Calculated properties

MoPt2-type VPt2 (Immm), -1.5% biaxial strain in the (010) plane by r²SCAN+SOC -> average volume per atom 14.2 Å³/atom; vs measured: unstrained VPt2 (Immm): volume 14.39 Å³/atom (diffraction)